DFT results

L21 Ni₂MgSb by PBEsol+DMFT → maximum dynamically screened moment of a d shell in the paramagnetic state 0.038 μB, instantaneous d-shell moment (maximum over sites) 0.864 μB, quasiparticle mass enhancement 1/Z 1.205
LaNiGe [P4/nmm, No. 129], on the lattice of LaRuGe by r²SCAN → DOS near E_F (about ±0.2 eV) 0.728 states/eV per atom, direction-averaged Drude plasma frequency 2.733 eV, free-carrier plasma energy in the ab plane 3.069 eV, ħω_p,c 1.890 eV, ⟨ρλ⟩ (orientational average) 21.42 10⁻¹⁶ Ω m², ρλ figure of merit for basal-plane transport 17.25 10⁻¹⁶ Ω m²
MgSc₃Cu₂ [P4/mmm, No. 123] by SCAN → cell volume per atom 19.0 Å3/atom
FeRuPt₄ [Cmmm, No. 65] by HSEsol (remark: doubtful) → cell volume per atom 14.2 Å3/atom
Al3B2As5 [R3m], -2.4% biaxial strain in the (10-10) plane by MS0 → cell volume per atom 18.6 Å3/atom
CaInSCl [R3m, No. 160] by rVV10 → lowest Γ-point phonon frequency excluding acoustic modes (imaginary reported as negative) 60.04 cm^-1
MoNi2 [P6/mmm] by HSE06 → bulk modulus K 262 GPa
V₃Mo [Fm3̄m, No. 225] by LDA → lowest Γ-point phonon frequency excluding acoustic modes (imaginary reported as negative) 235.8 cm^-1
PdNiGaAl [P4mm, No. 99] by HSE06 → elastic tensor component C13 148.5 GPa, elastic tensor component C33 197.4 GPa, elastic tensor component C44 84.38 GPa, Poisson's ratio (Voigt–Reuss–Hill average) 0.349, longitudinal acoustic velocity (polycrystalline average) 5.379 km s⁻¹, polycrystalline transverse sound velocity 2.591 km s⁻¹
YScIn₂N₄ [P2/m, No. 10] by r²SCAN → lattice constant a 5.647 Å, lattice parameter b 3.346 Å, c-axis lattice parameter 5.792 Å, mass density 6.771 g/cm³, mean NN distance 2.320 Å, interaxial angle β in the conventional cell 110.0 deg
V₂MoZn [Immm, No. 71] by PBEsol → DOS near E_F (about ±0.4 eV) 0.942 states/eV per atom, maximum phonon frequency at Γ (simulation cell) 288.8 cm^-1
MgHg4Se4Te [I-4m2] by vdW-DF2 → cell volume per atom 34.1 Å3/atom
PtSbTe [Pmn2₁, No. 31] by HSE06 → DOS near E_F (about ±0.2 eV) 0.433 states/eV per atom
NaO3 [P21] by PET-OMat-S (machine-learned potential) → cell volume per atom 14.1 Å3/atom [lab value: NaO3 (Imm2): volume = 13.33 Å³/atom (diffraction)]
WZr₃Si₃Ge [Pm, No. 6] by BEEF-vdW → DOS near E_F (about ±0.2 eV) 0.538 states/eV per atom
wurtzite-derived Zn₃MoN₄, -3% biaxial strain in the (001) plane, other dimensions held by r²SCAN → static k value 12.6
LuAlCO [R3̄m, No. 166] by SevenNet-l3i5+D3(BJ) (machine-learned potential) → bulk modulus K 183 GPa
CdHg₂Zn₂Se₅ [I4̄m2, No. 119] by LAK (remark: doubtful: it includes the strain energy of another functional's geometry) → E_f -0.53 eV per atom
Sc₃In₃GaN₇ [R3m, No. 160] by LDA → calculated energy band gap 0.48 eV
Y₆MoO₁₂ [R3̄, No. 148], +3% uniaxial strain along [11-20] by PET-MAD-S 1.6 (machine-learned potential) → energy difference ΔE with respect to the unstrained lattice 5.408 meV per atom, uniaxial stress σ (positive in tension) 4.268 GPa
BaNiPF [P4/nmm] by WC → cell volume per atom 18.2 Å3/atom
VCu3 [Pm-3m] by rSCAN → E_f 0.18 eV per atom
Cs2K2Mg4SbAs3 [I4mm] by evGW0@PBEsol → calculated min. direct gap 1.723 eV
NiZnTe [P4/nmm] by r²SCAN+rVV10 → E_f -0.12 eV per atom